Simulation summary

| Formula | Space group | Theory | Average volume per atom [Å³ per atom] | expt. |
|---|---|---|---|---|
| Bi2Ta3NbGe4Sb2 | I4mm, #107 | DFT-PBEsol | 19.3 | - |
| B6N3As2P | P31m, #157 | PET-OMat-S (machine-learned potential) | 9.5 | - |
| GeSi5 | Imm2, #44 | DFT-PBEsol | 20.5 | - |
| WMoTeSSe2 | Pm | PET-OMAD-S+D3(BJ) (machine-learned potential) | 19.2 | - |
| MgGeTiSnO6 | R3 | MACE-MPA-0 (machine-learned potential) | 12.1 | - |
| Ag2In2TeSe3 | Fmm2, #42 | MACE-MPA-0 (machine-learned potential) | 30.5 | - |
| antiperovskite K3AuO | - | DFT (LDA) | 26.0 | volume = 28.78 Å³/atom (diffraction) |
| SnSi2O6 | C2, #5 | SevenNet-l3i5 (machine-learned potential) | 14.8 | - |
| InGa4As4P | I-4, #82 | GFN1-xTB (tight binding) | 23.9 | - |
| PbSiGe10 | P1, #1 | DFT-PBEsol | 21.1 | - |
| In2GaB3N3P3 | P31m, #157 | PET-MAD-S 1.6 (machine-learned potential) | 13.1 | - |
| Al3InAs4 | P-43m, #215 | PET-OMat-S+D3(BJ) (machine-learned potential) | 24.1 | - |